NbReS2Te2 [Pmn21], +1.2% biaxial strain in the (001) plane; LDA; volume 21.0 Å³ per atom
LaFe2SbO6 [R32], on the lattice of LaSc2SbO6; PBE (remark: doubtful); density of states within about 0.2 eV of the Fermi level 0.519 states/eV per atom; spin polarisation near the Fermi level -36.59 %
Cu3PSe4 [Pmn21], +1% biaxial strain in the (100) plane, other dimensions held; PET-OMAD-S (machine-learned potential); energy relative to the unstrained cell 2.059 meV/atom; mean in-plane stress, positive in tension 1.613 GPa
YCl, sheet, +2.4% biaxial strain in its plane; PBE; work function 4.68 eV
Sr2PbNbO6 [I4/m]; LAK; calculated band gap 0.00 eV
RuPdGe2 [Pmn21], -1.5% biaxial strain in the (100) plane; PET-OMat-S (machine-learned potential); volume 15.5 Å³ per atom
ordered Ni2Si0.5Ge0.5 [P-6m2]; PBEsol; volume 11.0 Å³ per atom
LaNaOS [P4/nmm]; PBE; elastic constant C33 88.13 GPa; elastic constant C44 14.36 GPa; Poisson's ratio (Hill average) 0.306; longitudinal speed of sound in a polycrystal 4.600 km/s; transverse speed of sound in a polycrystal 2.431 km/s; elastic Debye temperature 297.3 K
ordered W0.5Mo0.5S1.5Se0.5 [P3m1], +1.6% biaxial strain in the (0001) plane; rev-vdW-DF2; volume 19.1 Å³ per atom
Bi2AsPO8 [C2], on the lattice of Au2AsPO8; PBE0@PBE; calculated smallest direct gap 5.884 eV
orthorhombic AgAlO2; LDA; calculated smallest direct gap 0.950 eV
Au2Pb [Fd-3m], -0.8% biaxial strain in the (001) plane; EAM (force field); energy relative to the unstrained cell 0.789 meV/atom; mean in-plane stress, positive in tension -0.755 GPa
MnP-type VAs, +2% biaxial strain in the (010) plane; PBE; lattice constant a 5.984 Å; lattice constant b 3.276 Å; lattice constant c 6.397 Å; density 6.665 g/cm³; mean distance to the nearest neighbour 2.457 Å; shortest distance from V to its first shell of neighbours 2.457 Å [experiment: VAs (Pnma): a = 5.85, b = 3.366, c = 6.289 Å (powder X-ray diffraction, on the paper's own axes); unstrained VAs (Pnma): density 6.28 g/cm³]
B5AlP4As2 [Cm]; GFN1-xTB (tight binding); lowest optical phonon at the zone centre (negative if imaginary) 132.0 cm⁻¹
TiTaSiGe [Pmmm], -2% biaxial strain in the (001) plane; rev-vdW-DF2; volume 15.6 Å³ per atom
trigonal Te [P3121]; LDA; lowest optical phonon at the zone centre (negative if imaginary) 80.10 cm⁻¹
TiPdSi2 [Pmn21]; PBEsol; longest distance from Si to its first shell of neighbours 3.229 Å
ordered Hf0.5Zr0.5O2, atomically thin sheet, +2% uniaxial strain in its plane, at right angles to a shortest lattice vector, other dimensions held; HSE06@PBE; ionization potential 8.95 eV
ScIn2GaO6 [R3], -1.5% biaxial strain in the (0001) plane; PBEsol; energy relative to the unstrained cell 5.778 meV/atom; mean in-plane stress, positive in tension -5.335 GPa
ZrSn3Se8 [P-3m1], -1.5% uniaxial strain along [1-100]; PBE+D3(BJ); energy relative to the unstrained cell 1.430 meV/atom; uniaxial stress, positive in tension -1.179 GPa
NaCrP2S7 [C2], +1.2% biaxial strain in the (001) plane; PBE; lattice constant a 8.749 Å; lattice constant b 9.872 Å; lattice constant c 6.645 Å; density 2.152 g/cm³; mean distance to the nearest neighbour 2.175 Å; shortest distance from P to its first shell of neighbours 2.034 Å
CsSnIBr2 perovskite [P4/mmm], +2% uniaxial strain along [110]; r2SCAN; energy relative to the unstrained cell 1.153 meV/atom; uniaxial stress, positive in tension 0.456 GPa
ordered In0.25Ga0.75N [Amm2], -1.5% biaxial strain in the (010) plane, other dimensions held; PBE; hole mass (harmonic mean over directions) 0.271 m_e; energy relative to the unstrained cell 7.115 meV/atom; mean in-plane stress, positive in tension -5.929 GPa
ScAlO3 [R32]; PBE; elastic constant C33 310.4 GPa; elastic constant C44 94.42 GPa; Poisson's ratio (Hill average) 0.283; longitudinal speed of sound in a polycrystal 9.269 km/s; transverse speed of sound in a polycrystal 5.095 km/s; elastic Debye temperature 776.9 K [experiment: ScAlO3 (Pnma): longitudinal speed of sound 9.25 km/s (polycrystal, bulk density 4.15 g/cm3); ScAlO3 (perovskite, Pnma): transverse speed of sound 5.72 km/s (isotropic aggregate)]
FeB-type LaSi [Pnma]; PBEsol; longest distance from La to its first shell of neighbours 3.260 Å
InGa2P2Bi [P3m1]; PBEsol; formation energy -0.12 eV per atom
NiO, atomically thin sheet, on the lattice of SnO; PBE; work function 4.93 eV
ordered Cd0.5Zn0.5S0.5Se0.5 [Pmm2], +2.4% uniaxial strain along [010]; PBEsol; mean electron effective mass 0.10 electron masses
AgLiTa2O6 [Cmmm], at 4 GPa; PBE; longest distance from Ta to its first shell of neighbours 1.996 Å; change in volume -2.422 %
In5AlN6 [Cm], at 2.5 GPa; GFN1-xTB (tight binding); volume 16.0 Å³ per atom
ScTaO4 [P21/c]; SevenNet-0 (machine-learned potential); formation energy -3.23 eV per atom
GaAlNP [Pmm2]; SevenNet-0 (machine-learned potential); lowest optical phonon at the zone centre (negative if imaginary) 135.3 cm⁻¹